DFT results

Q: What does rev-vdW-DF2 give for TiTaAl6 (space group Cmmm)?
A: The density of states within about 0.2 eV of the Fermi level is 0.295 states/eV per atom.

Q: What does PET-MAD-S 1.6 (machine-learned potential) give for tetragonal SrSnO3 (space group I4/mcm) (at 2.5 GPa)?
A: The enthalpy relative to the Pm-3m structure is -28.61 meV/atom.

Task: estimate the WC result for monoclinic Co₃Pd (space group C2/m).
Answer: net magnetic moment 1.36 μB per atom

Q: What does RPBE give for In2GaP2Sb (space group P3m1)?
A: The calculated band gap is 0.00 eV.

Task: estimate the revPBE result for rutile niobium dioxide (under 6 GPa pressure).
Answer: volume 11.8 Å³ per atom
Measurements on NbO2 (I41/a) at ambient pressure find a volume of 11.59 Å³/atom (diffraction).

Task: estimate the optB88-vdW result for tetragonal Al₃BiSb₂ (space group I4̄m2).
Answer: bulk modulus 46 GPa

Task: estimate the GGA-PBE result for monoclinic Ag₂PbS₄Si (space group C2/m) (remark: doubtful: the gap is so narrow that the bands may be inverted).
Answer: mean electron effective mass 0.49 electron masses

Task: estimate the rSCAN result for zinc-blende GaAs (space group F-43m).
Answer: volume 22.9 Å³ per atom
In experiments on it, the volume is 22.59 Å³/atom (diffraction).

Task: estimate the GGA-PBEsol result for hexagonal C₂InNb (space group P6₃mc) (ε_biax = -1.2% in the (112̄0) plane).
Answer: calculated band gap 0.32 eV

Q: What does HSE06+D3(BJ) give for monoclinic ordered Si₁.₅Ge₁.₅N₄ (space group Cc) (under +5.4% shear between [001] and [010])?
A: The calculated band gap is 5.01 eV.

Q: What does PET-MAD-S 1.6 (machine-learned potential) give for monoclinic GaInSeTe (space group P2/m) (+0.8% [001] uniaxial strain)?
A: The volume is 25.7 Å³ per atom.

Q: What does GGA-PBEsol give for B2 HfCo (space group Pm-3m) (remark: not the ground state)?
A: The calculated band gap is 0.00 eV.